Calculated properties

Crystal, Symmetry, Case, Theory, Result, lab value
ScZn2, P6/mmm, -, r2SCAN, "product of resistivity and electron mean free path in the ab plane 12.94 10⁻¹⁶ Ω m²; bulk resistivity × MFP, c direction 6.759 10⁻¹⁶ Ω m²", -
MgScSn2, P4/mmm, -, PBEsol, "product of resistivity and electron mean free path in the ab plane 9.505 10⁻¹⁶ Ω m²; bulk resistivity × MFP, c direction 12.56 10⁻¹⁶ Ω m²; Poisson's ratio (Voigt–Reuss–Hill average) 0.365", -
Ta3Au, "P4/mmm, #123", -, r2SCAN, "product of resistivity and electron mean free path in the ab plane 9.621 10⁻¹⁶ Ω m²; bulk resistivity × MFP, c direction 9.416 10⁻¹⁶ Ω m²", -
bcc potassium, -, +2% isotropic strain within the (001) plane, LDA, "product of resistivity and electron mean free path in the ab plane 23.05 10⁻¹⁶ Ω m²; bulk resistivity × MFP, c direction 23.03 10⁻¹⁶ Ω m²; energy difference ΔE with respect to the unstrained lattice 1.325 meV per atom; mean in-plane stress (negative in compression) 0.182 GPa", -
AgCoB, P4/nmm, -, PBEsol, "product of resistivity and electron mean free path in the ab plane 11.85 10⁻¹⁶ Ω m²; bulk resistivity × MFP, c direction 12.23 10⁻¹⁶ Ω m²; Poisson's ratio (Voigt–Reuss–Hill average) 0.361; longitudinal sound speed in the polycrystalline material 5.322 km s⁻¹; v_t (polycrystal) 2.484 km s⁻¹; Debye temperature (elastic) 373.6 K", -
SrIr3B2, "P6/mmm, #191", -, PBEsol, "product of resistivity and electron mean free path in the ab plane 22.30 10⁻¹⁶ Ω m²; bulk resistivity × MFP, c direction 21.73 10⁻¹⁶ Ω m²; Poisson's ratio (Voigt–Reuss–Hill average) 0.258; longitudinal sound speed in the polycrystalline material 5.466 km s⁻¹; v_t (polycrystal) 3.123 km s⁻¹; Debye temperature (elastic) 434.0 K", -
niobium nitride, "R3m, #160", -, PBEsol, "product of resistivity and electron mean free path in the ab plane 11.33 10⁻¹⁶ Ω m²; bulk resistivity × MFP, c direction 21.17 10⁻¹⁶ Ω m²", -
RuPt, P-3m1, on the lattice of RuNi, PBEsol, "product of resistivity and electron mean free path in the ab plane 4.350 10⁻¹⁶ Ω m²; bulk resistivity × MFP, c direction 5.021 10⁻¹⁶ Ω m²", -
V2GaC, "R3m, #160", -, r2SCAN, "product of resistivity and electron mean free path in the ab plane 9.173 10⁻¹⁶ Ω m²; bulk resistivity × MFP, c direction 35.90 10⁻¹⁶ Ω m²", -
SrPtSi3, "I4mm, #107", -, PBEsol, "product of resistivity and electron mean free path in the ab plane 15.27 10⁻¹⁶ Ω m²; bulk resistivity × MFP, c direction 20.02 10⁻¹⁶ Ω m²; Poisson's ratio (Voigt–Reuss–Hill average) 0.280; longitudinal sound speed in the polycrystalline material 5.227 km s⁻¹; v_t (polycrystal) 2.891 km s⁻¹; Debye temperature (elastic) 364.8 K", "Debye temperature = 343 K (polycrystal, calorimetric, low-temperature heat capacity)"
VIrGa, "I4mm, #107", -, r2SCAN+rVV10, "product of resistivity and electron mean free path in the ab plane 13.48 10⁻¹⁶ Ω m²; bulk resistivity × MFP, c direction 7.908 10⁻¹⁶ Ω m²", -
BaY2S3, "P-3m1, #164", -, PBEsol, product of resistivity and electron mean free path in the ab plane 15.63 10⁻¹⁶ Ω m²; Poisson's ratio (Voigt–Reuss–Hill average) 0.259; longitudinal sound speed in the polycrystalline material 5.361 km s⁻¹; v_t (polycrystal) 3.057 km s⁻¹; Debye temperature (elastic) 354.5 K, -
SrZn2InSi, "I4mm, #107", -, PBEsol, "product of resistivity and electron mean free path in the ab plane 17.62 10⁻¹⁶ Ω m²; bulk resistivity × MFP, c direction 47.77 10⁻¹⁶ Ω m²; Poisson's ratio (Voigt–Reuss–Hill average) 0.238; longitudinal sound speed in the polycrystalline material 4.410 km s⁻¹; v_t (polycrystal) 2.587 km s⁻¹; Debye temperature (elastic) 310.6 K", -
BaCu2B2, "I4/mmm, #139", -, PBEsol, "product of resistivity and electron mean free path in the ab plane 10.77 10⁻¹⁶ Ω m²; bulk resistivity × MFP, c direction 17.86 10⁻¹⁶ Ω m²; Poisson's ratio (Voigt–Reuss–Hill average) 0.280; longitudinal sound speed in the polycrystalline material 4.634 km s⁻¹; v_t (polycrystal) 2.562 km s⁻¹; Debye temperature (elastic) 339.4 K", -
Nb2PtNi, I4/mmm, -, r2SCAN+rVV10, "product of resistivity and electron mean free path in the ab plane 7.465 10⁻¹⁶ Ω m²; bulk resistivity × MFP, c direction 7.968 10⁻¹⁶ Ω m²", -
V2Cu2C, "R-3m, #166", -, PBEsol, "product of resistivity and electron mean free path in the ab plane 10.13 10⁻¹⁶ Ω m²; bulk resistivity × MFP, c direction 11.25 10⁻¹⁶ Ω m²; Poisson's ratio (Voigt–Reuss–Hill average) 0.368; longitudinal sound speed in the polycrystalline material 5.902 km s⁻¹; v_t (polycrystal) 2.695 km s⁻¹; Debye temperature (elastic) 402.8 K", -